Formula, Space group, Case, Functional, Volume per atom [Å³/atom], experiment
tetragonal ordered Ge0.25Si0.75, P-4m2, "biaxial ε∥ = -0.75%, (001) plane", r2SCAN, 20, -
monoclinic ordered CuZn0.5Cd0.5VO4, C2/m, "biaxial ε∥ = +3%, (001) plane", r2SCAN, 12, -
chalcopyrite zinc tin arsenide, I-42d, pressure: 2 GPa, r2SCAN, 25, ZnSnAs2 (I-42d) at ambient pressure: volume 25.04 Å³/atom (diffraction)
La2MnCoSi6, Amm2, -1.5% biaxial strain in the (001) plane, MACE-MPA-0 (machine-learned potential), 17, -